* yttrium(III) nitride (P63/mmc): PBEsol V/N 17 Å^3/atom [measured: YN (Fm-3m): volume 14.50 Å³/atom (diffraction)]
* ruthenium tetraoxide (I-42m), at 1.5 GPa: rVV10 V/N 14 Å^3/atom
* HfTaB4 (P6/mmm): revTPSS V/N 9 Å^3/atom
* Pt4S3Se5 (P3m1), (0001) plane strained biaxially by +2%: HSE06+D3(BJ) V/N 18 Å^3/atom
* ScGaO2Se (P4mm): PBEsol V/N 15 Å^3/atom
* La2GeCN4F2 (C2/m): PBEsol V/N 14 Å^3/atom
* SrPt3Sn2 (P6/mmm): TM V/N 21 Å^3/atom
* NbPt (Amm2), +1% uniaxial strain along [001]: HSE06 V/N 16 Å^3/atom
* MgZnYSi2 (Pmmm): HSE06 V/N 19 Å^3/atom
* Ga3NAs2 (I-4m2): r2SCAN+D3(BJ)-ATM V/N 18 Å^3/atom
* TiPd2In (Fm-3m): r²SCAN V/N 16 Å^3/atom
* CuCdGaS3 (Cm), (001) plane strained biaxially by +3%: PBEsol V/N 21 Å^3/atom
* Zr4FeCo (I422): PET-OMat-S (machine-learned potential) V/N 19 Å^3/atom
* RbKCd2Cl4Br2 (I4/mmm): HSE06 V/N 30 Å^3/atom
* ZnCdHg2S4 (I-4): Stillinger-Weber (force field) V/N 24 Å^3/atom
* rock-salt zinc monosulfide: LDA V/N 15 Å^3/atom [measured: ZnS (16-layer polytype, P63mc): volume 19.78 Å³/atom (diffraction)]